DFT results

Compound & Space group & Case & Functional & Mean atomic volume [Å³ per atom] & measured \\
\hline
ε-Ag3Sn & Pmmn & (010) in-plane biaxial strain of +4.5% & PBE & 20.3 & unstrained Ag3Sn (Pmmn): volume 18.49 Å³/atom (diffraction) \\